DFT results

- HfTa$_{2}$Nb$_{2}$N$_{5}$ (R$\bar{3}$m, no. 166): PBEsol cell volume per atom 11 Å³/atom
- Gd6Cu16Ge7 (Fm-3m): PBE+U highest spin magnetic moment among all atomic sites 6.950 Bohr magnetons
- Pb$_{2}$SrTi$_{3}$O$_{9}$ (Amm2, no. 38), in the Ba$_{2}$SrTi$_{3}$O$_{9}$ lattice: mBJ harmonic mean of the directional hole effective masses 0.872 m_0
- AlN (Fm-3m): PET-OMAD-S (machine-learned potential) incompressibility 253 GPa [experimental value: bulk modulus 221 GPa (rocksalt)]
- Rb$_{2}$MnTe$_{2}$ (Ibam, no. 72), under +3% shear between [001] and [100]: PBEsol computed band gap 0.7 eV
- InAl$_{2}$N$_{3}$ (P3m1, no. 156), in the InGa$_{2}$N$_{3}$ lattice: GW (G0W0 from PBE) computed min. direct gap 2.091 eV
- LiCaCuAl (F$\bar{4}$3m, no. 216): SevenNet-l3i5 (machine-learned potential) cell volume per atom 18 Å³/atom
- InAlAsSb (P3m1, no. 156): LDA (remark: without LO-TO splitting) ω$_{max}$(Γ) 344 cm^-1
- Cd$_{2}$SnGeO$_{6}$ (R3, no. 146), 4 GPa: PBE lattice parameter a 5.435 Å, lattice constant c 13.45 Å, mass density 7.412 g cm⁻³, mean distance to the closest neighbouring atom 1.993 Å, minimum distance from Sn to its nearest neighbors 2.062 Å, longest Sn bond length in the first coordination shell 2.093 Å
- RuNiSi$_{4}$ (P4/mmm, no. 123), (110) biaxial strain, ε = +1.5%: PBE lattice parameter a 3.873 Å, lattice constant c 5.761 Å, mass density 5.231 g cm⁻³, mean distance to the closest neighbouring atom 2.383 Å, minimum distance from Si to its nearest neighbors 2.368 Å, longest Si bond length in the first coordination shell 3.036 Å
- ReMoS$_{2}$Se$_{2}$ (P3m1, no. 156): LDA+SOC (remark: doubtful: it includes the strain energy of another functional's geometry) formation energy -0.6 eV/atom
- SiSn (R$\bar{3}$m, no. 166): GFN1-xTB (tight binding) Hill shear modulus 21.95 GPa, Young's modulus (Voigt–Reuss–Hill average) 59.54 GPa, second-order elastic constant C$_{11}$ 96.91 GPa, second-order elastic constant C$_{12}$ 54.61 GPa, second-order elastic constant C$_{13}$ 51.78 GPa, second-order elastic constant C$_{33}$ 111.1 GPa
- Al$_{3}$InN$_{4}$ (Pm$\bar{3}$m, no. 221), 9 GPa: LDA static dielectric constant κ 32
- hafnium diselenide (P$\bar{3}$m1, no. 164), in the HfS$_{2}$ lattice: PBE+D3(BJ) incompressibility 70 GPa
- CuAl$_{3}$ (C2/m, no. 12), uniaxially strained by +2.4% along [100]: EAM (force field) min. optical phonon freq. at Γ (imag. as negative) 143.0 cm^-1
- TiMo2SnS8 (C2/m), +1.5% uniaxial strain along [100]: PBEsol electronic density of states near the Fermi level (within about 0.4 eV) 0.477 states/eV per atom, strain energy 1.064 meV atom⁻¹, longitudinal stress in uniaxial tension (+) or compression (−) 1.137 GPa
- orthorhombic germanium monosulfide: PBE0@PBE computed band gap 2.3 eV [experimental value: band gap 1.8 eV (orthorhombic)]
- Ga$_{2}$AlN$_{3}$ (P3m1, no. 156), under +2.25% shear between [1$\bar{1}$00] and [0001]: PBE0@PBE computed band gap 4.0 eV [experimental value: Ga2AlN3 (alloy, P63mc): band gap 4.09 eV (film, photoluminescence peak)]
- zinc carbonate (R$\bar{3}$c, no. 167), in the CdCO$_{3}$ lattice: PBE0@PBE computed band gap 4.8 eV
- h-BN (P63/mmc), +2.4% uniaxial strain along [11-20], other dimensions held: rev-vdW-DF2 average electron effective mass 0.52 m_0
- InAlNSb (Cm, no. 8), (010) biaxial strain, ε = -1%: PBEsol average in-plane stress (tensile positive) -0.880 GPa
- Sn$_{3}$Ge$_{3}$Si$_{4}$ (Imm2, no. 44), (100) biaxial strain, ε = +1.2%: PET-OMAD-S (machine-learned potential) strain energy 2.607 meV atom⁻¹, average in-plane stress (tensile positive) 1.425 GPa
- GaAlS$_{3}$ (R$\bar{3}$, no. 148): PBEsol mass density 3.658 g cm⁻³, mean distance to the closest neighbouring atom 2.372 Å, lattice parameter a 6.074 Å, lattice constant c 16.44 Å, average of the 4 shortest interatomic distances from the S site 2.434 Å
- Ti$_{2}$Ag (I4/mmm, no. 139): PBEsol electronic density of states near the Fermi level (within about 0.2 eV) 0.704 states/eV per atom, Fermi-surface average of v$_{F}$ 3.377 10⁵ m/s
- CdZnTe2 (P3m1), at 3 GPa: PBEsol cell volume per atom 29 Å³/atom
- MnCoNi (P3m1, no. 156), (0001) biaxial strain, ε = -1.5%: r²SCAN (remark: doubtful) magnetization M 1.6 μB/atom
- orthorhombic BaF2 (Pnma): PBE average electron effective mass 0.46 m_0
- ReSSe (P6$_{3}$mc, no. 186): PBE+D3(BJ) lattice parameter a 3.134 Å, lattice constant c 12.62 Å, mass density 9.193 g cm⁻³, mean distance to the closest neighbouring atom 2.437 Å
- tetragonal K2SnBr6 (P4/mnc): WC computed min. direct gap 1.448 eV
- GaAlBN$_{3}$ (C222$_{1}$, no. 20): PBE computed band gap 3.0 eV
- Zn5S3Te2 (I-4m2): PBEsol+D3(BJ) average electron effective mass 0.13 m_0
- cuprous oxide (Pn$\bar{3}$m, no. 224), (001) biaxial strain, ε = -0.75%: PBE computed band gap 0.6 eV [experimental value: unstrained Cu2O (Pn-3m): band gap 2.17 eV]